Simulation summary

Mo3WN4 (P6_3mc), at 7.5 GPa; r2SCAN+SOC; average volume per atom 9.9 Å³/atom
4H-carborundum (P6_3mc), biaxially strained by +1.5% in the (0001) plane; HSE06@PBE; calculated bandgap energy 3.13 eV; vs measured: unstrained SiC (4H, P63mc): band gap 3.26 eV (below 5 K)
defect chalcopyrite CdAl2S4 (I-4), at 4 GPa; TASK (remark: doubtful); hole effective mass mh* harmonically averaged over directions 0.625 m_0
cinnabar-type mercury(II) telluride, at 0.5 GPa; GGA-PBEsol; average volume per atom 29.5 Å³/atom; vs measured: HgTe (F-43m) at ambient pressure: volume 33.85 Å³/atom (diffraction)
K2NaInAs2 (Ibam), on the lattice of K2NaGaAs2; PET-MAD-S 1.6+D3(BJ) (machine-learned potential); minimum optical phonon frequency ω_min at the Γ point (imaginary modes negative) 76.62 cm^-1
Al2YLuO6 (P-3m1); MACE-MPA-0+D3(BJ) (machine-learned potential); C44 142.9 GPa; Poisson's ratio (Voigt–Reuss–Hill average) 0.292; longitudinal sound velocity vl (polycrystalline) 7.000 km/s; shear sound speed (polycrystalline) 3.796 km/s; Debye temperature from elastic constants 558.5 K
CrCoCl6, atomically thin sheet; LDA; net magnetic moment μ 0.38 μ_B/atom
alpha-pentatantalum trisilicide (I4/mcm), biaxially strained by +2.4% in the (001) plane; GGA-PBEsol; DOS within ~0.4 eV of EF 0.380 states/eV per atom; strain energy 23.38 meV/atom; average of the two in-plane principal stresses (tension taken as positive) 9.695 GPa
NbFePb2O6 (Pmm2), collinear AFM, moments changing sign from one (010) plane to the next; PBEsol+U; net magnetic moment μ 0.00 μ_B/atom
ScGaO3 (R32); HSEsol; calculated minimum direct band gap 5.684 eV
tetragonal BaTiO3 (P4mm), -2% uniaxial strain along [001]; GW (G₀W₀@LDA); calculated bandgap energy 3.34 eV; vs measured: unstrained BaTiO3 (tetragonal, P4mm): band gap 3.3 eV
WTi (Cmmm), biaxially strained by -1% in the (001) plane; GGA-PBE; average volume per atom 16.0 Å³/atom